According to DFT (PBEsol), MoWO5 in Amm2 has an electronic density of states near the Fermi level (within about 0.2 eV) of 0.324 states/eV per atom. At the rev-vdW-DF2 level, MgCuO2 in P4mm (using the MgSnO2 cell parameters) (remark: doubtful) shows an electronic density of states near the Fermi level (within about 0.4 eV) of 0.321 states/eV per atom. According to RPBE, Sn2GeSi in P3m1 (at 4.5 GPa) has a minimum optical phonon frequency ω$_{min}$ at the Γ point (imaginary modes negative) of 35.96 cm^-1. According to HSE06@PBE, SrMgSe$_2$ in R-3m (+0.75% biaxial strain in the (0001) plane) has a theoretical minimum direct energy gap of 3.200 eV. At the DFT (PBE) level, cubic SrZrO3 in Pm-3m shows a volume per atom of 14.6 A^3/atom. When SrZrO3 (Pnma) is measured, the volume is 13.79 Å³/atom (diffraction). At the SevenNet-l3i5 (machine-learned potential) level, Cd$_6$Te$_5$Se in P31m (+0.8% biaxial strain in the (0001) plane) shows a volume per atom of 35.7 A^3/atom. At the DFT-LDA level, CrWB2 in Amm2 shows a maximum first-shell B–neighbour separation r$_{max}$ of 1.789 Å. According to DFT-LDA, Mg$_2$Cu$_3$O$_5$ in Imm2 has a ΔE$_f$ of -1.40 eV atom⁻¹.